{"formula": "LaYO₄", "sg": "P1, No. 1", "case": "biaxial ε_∥ = +4.5%, (010) plane", "xc": "DFT (PBEsol)", "static dielectric constant ε_0": 18.2}
{"formula": "CaIr2SiGe", "sg": "I4mm", "xc": "DFT (PBEsol)", "incompressibility [GPa]": 144}
{"formula": "Sc₃GaN", "sg": "Pm-3m, No. 221", "xc": "DFT (PBEsol)", "V/N [Å³/atom]": 16.3}
{"formula": "AgAuCuSbTe₄", "sg": "P222, No. 16", "xc": "HSE06 hybrid DFT", "remark": "without LO-TO splitting", "maximum zone-center phonon frequency (no LO-TO splitting) [1/cm]": 151}
{"formula": "L10 VPt", "case": "biaxial ε_∥ = +1%, (001) plane", "xc": "LAK", "density of states within about 0.2 eV of the Fermi energy [states/eV per atom]": 0.668, "⟨v_F⟩ [10⁵ m/s]": 4.549, "E_strain [meV atom⁻¹]": 3.848, "average in-plane stress (tensile positive) [GPa]": 4.559}
{"formula": "SbB3As4", "sg": "P-4m2", "xc": "PET-MAD-S 1.6 (machine-learned potential)", "remark": "without LO-TO splitting", "maximum zone-center phonon frequency (no LO-TO splitting) [1/cm]": 725}
{"formula": "FeGeN₂", "sg": "P6₃/mmc, No. 194", "xc": "PBEsol+DMFT", "highest long-lived on-site d-electron moment in the paramagnetic (PM) phase [Bohr magnetons]": 1.636, "largest instantaneous d-shell magnetic moment [Bohr magnetons]": 2.241}
{"formula": "SrNbSbO₆", "sg": "P312, No. 149", "xc": "r2SCAN meta-GGA", "computed VBM–CBM gap [eV]": 3.25}
{"formula": "W6SiAs", "sg": "Pm-3", "xc": "DFT (PBEsol)", "formation energy from the elements [eV atom⁻¹]": 0.11}
{"formula": "In (indium)", "sg": "P6₃/mmc, No. 194", "case": "input structure in space group P63/mmc", "xc": "DFT (PBEsol)", "lowest zone-center optical phonon frequency (negative if imaginary) [1/cm]": 14.75}
{"formula": "BaH₂CdO₂Cl₂", "sg": "P3m1, No. 156", "xc": "DFT (PBEsol)", "static dielectric constant ε_0": 11.0}
{"formula": "CaPbTe₂", "sg": "P4/mmm, No. 123", "xc": "PET-MAD-S 1.6 (machine-learned potential)", "remark": "without LO-TO splitting", "maximum zone-center phonon frequency (no LO-TO splitting) [1/cm]": 146}
{"formula": "Sc3GaInN5", "sg": "Imm2", "xc": "DFT (PBEsol)", "electron effective mass [m_0]": 0.30}
{"formula": "AsOF", "sg": "P-1", "case": "at 8 GPa", "xc": "SevenNet-l3i5+D3(BJ) (machine-learned potential)", "lowest zone-center optical phonon frequency (negative if imaginary) [1/cm]": 112.3}
{"formula": "Ba5N2S2", "sg": "C2/m", "xc": "DFT (PBEsol)", "hole conductivity effective mass (directional harmonic mean) [m_0]": 1.890, "polycrystalline shear modulus in the Voigt-Reuss-Hill approximation [GPa]": 14.90, "polycrystalline Young's modulus (Hill) [GPa]": 39.85, "maximum zone-centre vibrational frequency of the computational cell [1/cm]": 344.9, "Voigt-Reuss-Hill Poisson ratio ν_VRH": 0.338, "longitudinal sound velocity v_l (polycrystalline) [km/s]": 3.486}
{"formula": "Ca₃PBrI₂", "sg": "Pm, No. 6", "xc": "r2SCAN+SOC", "formation energy from the elements [eV atom⁻¹]": -1.77}
{"formula": "Li₂MgZnH₆", "sg": "R3, No. 146", "xc": "evGW0@r2SCAN", "computed direct gap E_g,dir [eV]": 4.919}
{"formula": "TiTaHfRu₃", "sg": "P3m1, No. 156", "case": "with the lattice vectors of TiTaNbRu₃", "xc": "DFT (PBEsol)", "ab-plane electron-phonon resistivity at room temperature [μΩ-cm]": 20.70, "c-axis electron-phonon resistivity at room temperature [μΩ-cm]": 17.19, "electron-phonon coupling strength λ": 0.384, "electron mean free path λ (300 K) [nm]": 10.34}
{"formula": "CsLiZrBr₄Cl₂", "sg": "C2, No. 5", "xc": "SG4", "mean electronic dielectric constant ε_∞": 2.966, "isotropically averaged refractive index n(λ → ∞)": 1.722}
{"formula": "Cs₂SiCl₆", "sg": "Fm-3m, No. 225", "xc": "DFT (PBEsol)", "Voigt-Reuss-Hill Poisson ratio ν_VRH": 0.275, "longitudinal sound velocity v_l (polycrystalline) [km/s]": 2.538, "aggregate shear-wave velocity V_S [km/s]": 1.414, "elastic-constant Debye temperature T_D [K]": 152.8}
{"formula": "TiPdNiGa", "sg": "F-43m, No. 216", "xc": "r2SCAN meta-GGA", "V/N [Å³/atom]": 13.8}
{"formula": "L12 LaSn3", "sg": "Pm-3m", "xc": "rSCAN", "computed VBM–CBM gap [eV]": 0.00, "experiment": "band gap 0 eV (a metal, no gap)"}
{"formula": "MgHgSe2", "sg": "R3m", "xc": "mBJ", "computed direct gap E_g,dir [eV]": 1.161}
{"formula": "Sc₂TeSe", "sg": "P-6m2, No. 187", "case": "uniaxial strain ∥ [0001]: +4.5%, transverse dimensions constant", "xc": "HSEsol", "density of states within about 0.2 eV of the Fermi energy [states/eV per atom]": 0.582, "⟨v_F⟩ [10⁵ m/s]": 3.367}
{"formula": "CdZnTe₂", "sg": "P3m1, No. 156", "xc": "PET-OMAD-S (machine-learned potential)", "V/N [Å³/atom]": 31.1}
{"formula": "Co₄Ni", "sg": "Immm, No. 71", "xc": "GAM", "density of states within about 0.2 eV of the Fermi energy [states/eV per atom]": 1.203, "spin polarisation near the Fermi level [%]": -76.96, "highest spin moment of any atom [Bohr magnetons]": 1.875}
{"formula": "NbO (niobium monoxide)", "sg": "Pm-3m, No. 221", "xc": "DFT-LDA", "density of states within about 0.2 eV of the Fermi energy [states/eV per atom]": 0.394}
{"formula": "MoPt₃", "sg": "R-3m, No. 166", "xc": "DFT (PBEsol)", "density of states within about 0.2 eV of the Fermi energy [states/eV per atom]": 0.836, "⟨v_F⟩ [10⁵ m/s]": 5.236}
{"formula": "NaLiSO₄ (lithium sodium sulfate)", "sg": "I-4, No. 82", "case": "with the lattice vectors of NaLiSeO₄", "xc": "SCAN", "computed VBM–CBM gap [eV]": 5.76}
{"formula": "BaAu₂Cu₃", "sg": "P6/mmm, No. 191", "xc": "DFT (PBEsol)", "incompressibility [GPa]": 95}
{"formula": "CuIn3Sb2Te2", "sg": "P-4m2", "case": "-2% uniaxial strain along [100]", "xc": "HISS", "computed VBM–CBM gap [eV]": 0.86}
{"formula": "Si3Ge7", "sg": "R3m", "case": "+1% biaxial strain in the (0001) plane", "xc": "r2SCAN meta-GGA", "lowest zone-center optical phonon frequency (negative if imaginary) [1/cm]": 52.19}